DFT results

DFT-HSE06 gives the (010) surface of CdAg₂SiS₃Te (Cm, No. 8) (11.8 Å thick film) an electron affinity (EA) of 3.98 eV.
DFT (LDA) gives the neutral Zn vacancy (V_Zn) (next to 2 S and 2 Se) in ordered ZnS₀.₂₅Se₀.₅Te₀.₂₅ (Amm2, No. 38) (vs. pure elements, 32 atoms/cell) (remark: doubtful: it includes the strain energy of another functional's geometry) a ΔEf of 2.75 eV.
DFT-r2SCAN predicts that a substitutional Ga impurity at the Cu site (Ga_Cu) in L12-ordered CuAu₃ (25% Ga-doped) has a lattice parameter along the a axis of 4.030 Å, a mean dopant–neighbour distance over the 12 closest atoms of 2.864 Å and a lattice volume change on a per-atom basis of 1.506 %.
DFT (LDA) predicts that ordered Sn₀.₃₇₅Si₀.₁₂₅Ge₀.₅C (Fmm2, No. 42) has a theoretical E_gap of 1.42 eV.
DFT-r2SCAN predicts that the neutral Cu vacancy (V_Cu) (next to 3 As) in ordered CaCuAs₀.₅Sb₀.₅ (P6̄m2, No. 187) (vs. pure elements, 24 atoms/cell) has a ΔEf of -0.06 eV.
DFT-PBEsol gives the (010) surface of NdO2 (C2/m) (8.0 Å film) an E_surf of 0.98 J m⁻².
r2SCAN0 gives a substitutional As impurity at the Cd site (As_Cd) in stannite-type CdCu₂SiTe₄ (site fraction 1/4) (remark: doubtful) a total magnetic moment per cell of 0.500 μB and a largest atomic spin magnetic moment of 0.145 μB.
PET-OMat-S (machine-learned potential) gives V2MoAu (P4/nmm) a lowest q = 0 optical phonon frequency ν_opt (minus sign if imaginary) of 50.95 cm^-1.
PET-OMat-S (machine-learned potential) predicts that V (Im3̄m, No. 229) has a cell volume per atom of 13.4 Å^3/atom. Measurements on it find a volume of 13.88 Å³/atom (diffraction).
DFT-PBEsol predicts that a substitutional C impurity at the B site (C_B) in PtRh₂MgB (P4/mmm, No. 123) (site fraction 1/8) has an electronic density of states near the Fermi level (within about 0.4 eV) of 0.596 states/eV per atom.
DFT-HSE06 gives B substituting for S in a sheet of CoTeS (1 in 12) (remark: doubtful) an electron work function of 4.66 eV.
optB88-vdW predicts that 2H-MoTe₂ has a theoretical widest DOS gap near the Fermi level EF of 0.762 eV and a theoretical occupied-unoccupied gap of 0.762 eV. Experimentally, it has a band gap of 1.0 eV (indirect, bulk).
DFT (LDA) predicts that a substitutional Cl impurity at the C site (Cl_C) (site 1 of 2) in Ti₈C₄N₃O (R3̄m, No. 166) (site fraction 1/8) has an electronic density of states near the Fermi level (within about 0.4 eV) of 0.374 states/eV per atom.
DFT-PBEsol predicts that the (112̄0) surface of NbCaB₄ (P6/mmm, No. 191) (4.6 Å thick film) has an E_surf of 2.78 J m⁻².
DFT-HSE06 gives PdRhHf₄ (Cmmm, No. 65) a theoretical E_gap of 0.00 eV.
PBEsol+DMFT gives FePt5Ni6 (Immm) a max. long-lived d moment (PM state) of 2.762 μB and a highest instantaneous on-site magnetic moment of the d electrons of 2.929 μB.
rVV10 predicts that a 2D form of VSiTe (P4/nmm, No. 129) (3-layer) (remark: doubtful) has an energy of cleavage of 0.51 J m⁻².
r2SCAN+rVV10 predicts that the neutral Cd vacancy (V_Cd) in NiCdC₂O₆ (R3̄, No. 148) (40-atom host supercell) has a total magnetic moment per cell of 6 μB and a largest atomic spin magnetic moment of 1.665 μB.
SevenNet-l3i5 (machine-learned potential) predicts that Al₃Co (P3̄m1, No. 164) has a G_VRH of 26.95 GPa, a Hill Young's modulus EH of 74.68 GPa, an elastic constant C11 of 148.3 GPa, an elastic constant C12 of 90.15 GPa, an elastic constant C13 of 83.96 GPa and an elastic constant C33 of 167.6 GPa.
rMS-RPBEl predicts that ZnO (R3m, No. 160) has a theoretical widest DOS gap near the Fermi level EF of 0.838 eV and a theoretical occupied-unoccupied gap of 0.838 eV. In experiments on ZnO (hexagonal), the band gap is 3.3 eV (4 K, direct).
DFT-r2SCAN gives a (110) film of Ti3WRu2 (about 9 Å thick, with Ir for the outermost Ru) an electron work function of 4.60 eV.
r2SCAN+SOC gives Pt₅Ta (Cmmm, No. 65) (remark: doubtful: it includes the strain energy of another functional's geometry) a formation energy of -0.54 eV per atom.
DFT-PBEsol predicts that a neutral Ge vacancy (4-fold site) in Ca2Zn4AlGe3 (P-4m2) (40-atom cell, from the pure elements) has a ΔEf of 1.29 eV.
DFT-r2SCAN predicts that the neutral Zn vacancy (V_Zn) (site 2 of 2) in ordered Hg₀.₅Zn₀.₅Se₀.₂₅Te₀.₇₅ (P3m1, No. 156) (vs. pure elements, 32 atoms/cell) has a ΔEf of 2.38 eV.